## Ni₃PdPt₄Si₈ [Pm], (001) plane strained biaxially by -0.8%
LDA results
average volume per atom: 13 Å³ per atom

## SnGeO4 [Cmmm], +3% uniaxial strain along [100]
LDA results
average volume per atom: 11 Å³ per atom

## anatase TiO2 [I41/amd], -2% uniaxial strain along [001]
PET-OMAD-S (machine-learned potential) results
average volume per atom: 11 Å³ per atom
observed: unstrained TiO2 (I41/amd): volume = 11.36 Å³/atom (diffraction)

## Ni₂GeSi [P2₁/m], (100) plane strained biaxially by -0.8%
RPBE results
average volume per atom: 13 Å³ per atom

## GaAl2P3 [I-4m2]
GFN1-xTB (tight binding) results
average volume per atom: 22 Å³ per atom

## CeB₆ [Pm3̄m]
LDA results
average volume per atom: 10 Å³ per atom
observed: volume = 10.16 Å³/atom (338 K, diffraction)

## 6R-CaSi2 [R-3m]
PET-MAD-S 1.6 (machine-learned potential) results
average volume per atom: 22 Å³ per atom
observed: CaSi2 (P-3m1): volume = 22.25 Å³/atom (diffraction)

## PbSn9 [C2]
PBEsol results
average volume per atom: 27 Å³ per atom

## Co₂FeSi₆ [P3̄m1], +1% [0001] uniaxial strain
PET-OMat-S (machine-learned potential) results
average volume per atom: 13 Å³ per atom

## BiLi₂SbS₄ [Pmma]
r2SCAN results
average volume per atom: 21 Å³ per atom

## NbTaLi₂O₆ [C2], +1% [010] uniaxial strain
SevenNet-l3i5+D3(BJ) (machine-learned potential) results
average volume per atom: 12 Å³ per atom

## alpha-W
EAM (force field) results
average volume per atom: 16 Å³ per atom
observed: volume = 15.85 Å³/atom (298 K, diffraction)

## In₃PSb₂ [P3m1]
PET-OMat-S (machine-learned potential) results
average volume per atom: 33 Å³ per atom

## RuBr₃ [P6₃/mcm], (0001) plane strained biaxially by +1.2%
PBE+D3(BJ) results
average volume per atom: 27 Å³ per atom
observed: unstrained RuBr3 (P63/mcm): volume = 26.69 Å³/atom (293 K, diffraction)

## alpha-SnCN₂H₅I₃ [Amm2], -1.5% [010] uniaxial strain
r2SCAN results
average volume per atom: 22 Å³ per atom
observed: unstrained SnCN2H5I3 (Amm2): volume = 21.13 Å³/atom (340 K, diffraction)

## VCdBaO₄ [I4mm]
CHGNet 0.3.0 (machine-learned potential) results
average volume per atom: 14 Å³ per atom